orthorhombic Sr3Au2Zn3 [#63] by r2SCAN meta-GGA => Bader partial charge averaged over Sr sites 1.37 e, Bader partial charge averaged over Au sites -1.38 e, Bader partial charge averaged over Zn sites -0.45 e
tetragonal Dy2Mo2O7 [#88] by HSE06 hybrid DFT (remark: 4f levels left out) => calculated Eg 0.93 eV; vs measured: Dy2Mo2O7 (Fd-3m): band gap 0.17 eV (single crystal, 10 K, optical conductivity)
rhombohedral LaPtAu4 [#160] by r2SCAN meta-GGA => CIELAB lightness 77, a* coordinate in CIELAB color space 3, CIE 1976 b* coordinate -1, CIELAB chroma 4
tetragonal VAl14 [#136] by r2SCAN meta-GGA => volume per atom 15.8 A^3/atom